formula & symmetry & measured & theory & volume [Å³/atom] \\
\hline
SrZn2P2 & P-3m1 & - & r2SCAN & 20.5 \\
B31 RhSi & - & RhSi (P21/c): volume = 13.04 Å³/atom (diffraction) & r²SCAN+rVV10 & 13.6 \\
PbSi5O12 & C2/m & - & r2SCAN & 8.8 \\
CsSrBiO3 & P-3m1 & - & r2SCAN & 21.1 \\